## Hf2VS2Se4 [P-3m1], +0.8% uniaxial strain along [0001]
HSE06+D3(BJ) results
largest local magnetic moment (spin contribution): 1.316 Bohr magnetons
strain energy: 0.221 meV/atom
σ$_{uniaxial}$ (tensile > 0): 0.408 GPa

## MoBiF6 [R-3]
r2SCAN50 results
largest local magnetic moment (spin contribution): 2.663 Bohr magnetons
50th-percentile optical transition energy: 14.80 eV

## orthorhombic MnCd$_7$SeTe$_7$ [Pmm2]
BLYP results
largest local magnetic moment (spin contribution): 4.470 Bohr magnetons

## rhombohedral Bi$_2$RuAlO$_6$ [R$\bar{3}$], ε$_{biax}$ = +0.5% in the (0001) plane
HSEsol results
largest local magnetic moment (spin contribution): 0.765 Bohr magnetons

## triclinic C$_8$H$_{28}$F$_6$N$_2$O$_4$V$_2$ [P$\bar{1}$], pressurized to 1 GPa
DD-r2SCANH results
largest local magnetic moment (spin contribution): 1.100 Bohr magnetons

## tetragonal SrCrO$_2$ [P4/mmm], ε$_{biax}$ = +2% in the (100) plane
HSE results
largest local magnetic moment (spin contribution): 3.446 Bohr magnetons
strain energy: 7.598 meV/atom
mean in-plane stress (negative in compression): 4.444 GPa

## triclinic Fe$_4$Sb$_5$O$_{13}$ [P$\bar{1}$]
HISS results
remark: not the ground state
largest local magnetic moment (spin contribution): 4.247 Bohr magnetons

## cubic La$_2$FeScSe$_6$ [Fm$\bar{3}$m]
r²SCAN results
remark: doubtful
largest local magnetic moment (spin contribution): 0.990 Bohr magnetons

## rhombohedral Hf$_2$VS$_6$ [R$\bar{3}$]
HSE06+D3(BJ) results
largest local magnetic moment (spin contribution): 1.094 Bohr magnetons

## H4NiO2Br2 [C2/m]
GGA-PBEsol results
largest local magnetic moment (spin contribution): 1.446 Bohr magnetons

## monoclinic chromium selenide bromide [C2/m], spin-parallel state
HSE results
largest local magnetic moment (spin contribution): 3.269 Bohr magnetons

## monoclinic VCuTe$_2$ [P2$_1$/m], up-up-down-down spin configuration
GGA-PBEsol results
largest local magnetic moment (spin contribution): 1.658 Bohr magnetons
total energy difference ΔE relative to the FM-initialised state: 20.23 meV per V atom
density of electronic states g(E) within roughly 0.4 eV on either side of the Fermi level: 0.551 states/eV per atom

## α-oxygen (O), ε$_{biax}$ = -3% in the (100) plane
r2SCAN0 results
largest local magnetic moment (spin contribution): 0.851 Bohr magnetons

## ZrMnRhGe [F-43m], on the lattice of TiMnRhGe
MS2 results
largest local magnetic moment (spin contribution): 0.000 Bohr magnetons

## C16Co2F24Se8 [P-1]
r²SCAN results
largest local magnetic moment (spin contribution): 1.039 Bohr magnetons

## GdLa2O4Cl [P4/mmm]
r²SCAN results
largest local magnetic moment (spin contribution): 6.747 Bohr magnetons

## C10H2CuF12O4 [P-1], at 3 GPa
optB86b-vdW results
largest local magnetic moment (spin contribution): 0.564 Bohr magnetons

## monoclinic CaTiF$_5$ [C2/c]
r2SCAN+D3(BJ) results
largest local magnetic moment (spin contribution): 0.754 Bohr magnetons

## orthorhombic SrV$_{10}$O$_{15}$ [Cmce], +3% [010] uniaxial strain, lateral dimensions fixed
GGA-PBEsol results
largest local magnetic moment (spin contribution): 1.276 Bohr magnetons
strain energy: 8.679 meV/atom
σ$_{uniaxial}$ (tensile > 0): 9.084 GPa

## hexagonal UPdSb [P6$_3$/mmc]
PBEsol+SOC results
largest local magnetic moment (spin contribution): 2.031 Bohr magnetons
magnitude of the largest atomic orbital magnetic moment: 0.811 Bohr magnetons

## tetragonal Tl$_2$NiCl$_5$ [I4mm]
LDA results
largest local magnetic moment (spin contribution): 0.589 Bohr magnetons
hole conductivity effective mass (directional harmonic mean): 2.471 m₀

## Pu2O3 [P-3m1]
r2SCAN+SOC results
largest local magnetic moment (spin contribution): 4.807 Bohr magnetons
magnitude of the largest atomic orbital magnetic moment: 1.556 Bohr magnetons
expt.: ordered moment = 0.6 μB (powder, for Pu, neutron diffraction below the Neel temperature of 19 K)

## monoclinic VSn$_3$Se$_8$ [P2/m]
HSE results
largest local magnetic moment (spin contribution): 1.863 Bohr magnetons

## tetragonal manganese(II) chloride [P4/nbm]
LDA results
largest local magnetic moment (spin contribution): 4.745 Bohr magnetons

## ZnCoS2 [P-4m2]
LDA results
largest local magnetic moment (spin contribution): 1.235 Bohr magnetons

## rhombohedral CoGaB$_2$O$_6$ [R$\bar{3}$], alternating spin-up and spin-down (0001) planes
r²SCAN results
largest local magnetic moment (spin contribution): 1.882 Bohr magnetons

## rhombohedral SrVF$_6$ [R$\bar{3}$m]
r²SCAN results
largest local magnetic moment (spin contribution): 0.962 Bohr magnetons

## hexagonal RbGdS$_2$ [P6$_3$/mmc]
HSE results
largest local magnetic moment (spin contribution): 6.865 Bohr magnetons

## trigonal KLiMnCl$_6$ [P312]
HSE results
largest local magnetic moment (spin contribution): 3.236 Bohr magnetons

## MnPd7 [I4/mmm]
r²SCAN results
largest local magnetic moment (spin contribution): 4.185 Bohr magnetons

## CsRb2MnO4 [I-4], on the lattice of CsRb2ReO4
mBJ results
largest local magnetic moment (spin contribution): 1.403 Bohr magnetons

## monoclinic PbCuF$_4$ [C2/m]
DD-r2SCANH results
largest local magnetic moment (spin contribution): 0.839 Bohr magnetons